First-principles data

Formula	Space group	Functional	Remark	Highest Γ-point phonon frequency [cm⁻¹]	measured
ordered CdPbSe0.5Te1.5	Amm2	MACE-MPA-0 (machine-learned potential)	without LO-TO splitting	134	-
ordered EuZnGe0.5Sn0.5	P-6m2	PET-OMat-S (machine-learned potential)	without LO-TO splitting	214	-
Ni5PbAs	P4/mmm	PBEsol	without LO-TO splitting	296	-
VNb5Sn2	P-4m2	MACE-MPA-0 (machine-learned potential)	without LO-TO splitting	191	-
CsRbPdSi2	P3m1	PBEsol	without LO-TO splitting	641	-
CdRuNi2C	P4/mmm	HSE06	without LO-TO splitting	507	-
Sr2P2O5	Immm	MACE-MPA-0 (machine-learned potential)	doubtful: it relaxed to a cell whose proportions differ from the given one's by over 8%; without LO-TO splitting	895	-
TaW4Cr4	I4/mmm	SevenNet-0 (machine-learned potential)	without LO-TO splitting	233	-
BNH2	P4_32_12	PET-MAD-S 1.6+D3(BJ) (machine-learned potential)	without LO-TO splitting	3560	highest zone-centre phonon 3442 cm⁻¹ (105 K, ATR infrared spectroscopy)
COSe	R3m	rVV10	without LO-TO splitting	1916	-
Ga2InAs2Sb	P3m1	PBEsol	without LO-TO splitting	258	-
Lu3CoO	R-3c	PET-OMat-S (machine-learned potential)	without LO-TO splitting	377	-
ordered CuIn0.5Ga0.5O2	P-6m2	MACE-MPA-0 (machine-learned potential)	without LO-TO splitting	656	-
V2NbGe2	P4/mbm	MACE-MPA-0 (machine-learned potential)	without LO-TO splitting	293	-
niobium subcarbide (Nb2C)	P-3m1	r2SCAN	without LO-TO splitting	615	-
Ta3WSe6	R3	PET-OMAD-S (machine-learned potential)	without LO-TO splitting	283	-
orthorhombic silicon diselenide	Ibam	MACE-MPA-0+D3(BJ) (machine-learned potential)	without LO-TO splitting	451	highest zone-centre phonon 515 cm⁻¹ (bulk chain structure of edge-sharing tetrahedra, Raman)
V4Mn	R-3m	MACE-MPA-0 (machine-learned potential)	without LO-TO splitting	279	-
Hf3Co4Ge4	Immm	PET-OMat-S (machine-learned potential)	without LO-TO splitting	300	-
Ta2Fe3Ni4	C2/m	SevenNet-l3i5 (machine-learned potential)	without LO-TO splitting	229	-
ordered Mg0.25Hg0.75S	P-43m	PBEsol	without LO-TO splitting	327	-
Pb3MgS4	Cmmm	MACE-MPA-0 (machine-learned potential)	without LO-TO splitting	255	-
FePtPd14	Amm2	EAM (force field)	without LO-TO splitting	223	-
Mg2SnHg2Se5	R3m	MACE-MPA-0 (machine-learned potential)	without LO-TO splitting	276	-
ZnSnBi2	Pmmn	MACE-MPA-0 (machine-learned potential)	without LO-TO splitting	117	-
ZrTaAg8	C2/m	PET-MAD-S 1.6 (machine-learned potential)	without LO-TO splitting	195	-
Ni2CuAl	P2/m	MACE-MPA-0 (machine-learned potential)	without LO-TO splitting	317	-
RuNi3Ag3Al	R3m	SevenNet-0 (machine-learned potential)	without LO-TO splitting	248	-
YLiO2	P6_3/mmc	MACE-MPA-0 (machine-learned potential)	without LO-TO splitting	859	-
β-Si3N4	P63/m	PBEsol	without LO-TO splitting	1040	highest zone-centre phonon 1047 cm⁻¹ (Raman)
Ni2AuAgIn4	P2/m	PET-OMat-S (machine-learned potential)	without LO-TO splitting	212	-
LaCoIr	Imma	MACE-MPA-0 (machine-learned potential)	without LO-TO splitting	189	-